Simulation summary

With HSE06+D3, we obtain for Bi2Si3Se9 (P6_3/m, no. 176) a computed E_gap of 2.16 eV.
With PET-OMat-S (machine-learned potential), we obtain for FeCo7 (Pmmm, no. 47) a lowest q = 0 optical phonon frequency ν_opt (minus sign if imaginary) of 113.7 1/cm.
With mTASK, we obtain for cobalt monoboride (P-6m2, no. 187) an average DOS within approximately ±0.2 eV of the Fermi level of 0.347 states/eV per atom and a ⟨vF⟩ of 2.454 10⁵ m/s.
Calculations on CsCl-type calcium telluride (under 0.5 GPa) with HSE06 hybrid DFT yield an a of 3.902 Å, a density ρ of 4.688 g/cc, a mean NN distance of 3.379 Å, a min. Te–1NN distance of 3.379 Å, a maximum distance from Te to its first-shell neighbors of 3.379 Å and a volume strain εV of -1.142 %. In experiments on CaTe (B1, Fm-3m) at ambient pressure, the density is 4.33 g/cm³.
With rVV10, we obtain for WCu7 (Fm-3m, no. 225) (at the lattice parameters of WCo7) a net spin moment of 0.00 μB/atom.
Calculations on 3R-tantalum diselenide (under 8 GPa) with DFT-LDA yield a V/N of 18.6 Å³ per atom. Experimentally, TaSe2 (P63/mmc) at ambient pressure has a volume of 21.58 Å³/atom (diffraction).
Calculations on Nb3Ru4Ge4 (Immm, no. 71) with N12 yield an average DOS within approximately ±0.4 eV of the Fermi level of 0.731 states/eV per atom.
Calculations on SrCr2O5 (P2_1/m, no. 11) (at the lattice parameters of SrV2O5) with DFT-LDA yield a net spin moment of 0.06 μB/atom.
With mTASK, we obtain for CrCu5 (C2/m, no. 12) an average DOS within approximately ±0.4 eV of the Fermi level of 0.301 states/eV per atom and a largest local spin magnetic moment μ_spin of 3.980 Bohr magnetons.
Calculations on NbVRu3Si2 (R3m, no. 160) with PET-OMAD-S (machine-learned potential) yield a lowest q = 0 optical phonon frequency ν_opt (minus sign if imaginary) of 137.3 1/cm.
Calculations on NiV2S6 (C2/m) with r²SCAN+D3(BJ) yield a V/N of 16.6 Å³ per atom.
With r2SCAN meta-GGA, we obtain for Hf4InC2Sb (P-6m2, no. 187) (under 2.5 GPa) an a of 3.335 Å, a c-axis lattice parameter of 14.21 Å, a density ρ of 11.82 g/cc, a mean NN distance of 2.462 Å, a min. Sb–1NN distance of 2.970 Å and a maximum distance from Sb to its first-shell neighbors of 3.335 Å.
With DFT-LDA, we obtain for ZrCo5 (Cmmm, no. 65) (remark: doubtful: it includes the strain energy of another functional's geometry) an E_f of -0.13 eV per atom.
With AM05, we obtain for TaVCN (R-3m) an average DOS within approximately ±0.2 eV of the Fermi level of 0.394 states/eV per atom.
Calculations on MoRu12 (Im-3, no. 204) with PET-OMat-S (machine-learned potential) yield a vL (polycrystal) of 5.619 km/s, a polycrystalline shear wave velocity of 2.502 km/s and a Debye temperature ΘD from the average sound velocity of 345.1 K.
With HSE06 hybrid DFT, we obtain for RuRhCo2Al4 (I4/mmm, no. 139) ((001) biaxial strain, ε∥ = +1.5%, ε⊥ = 0) an average DOS within approximately ±0.2 eV of the Fermi level of 0.163 states/eV per atom, an elastic strain energy of 8.437 meV/atom and a direction-averaged in-plane stress σip (positive for tension) of 7.071 GPa.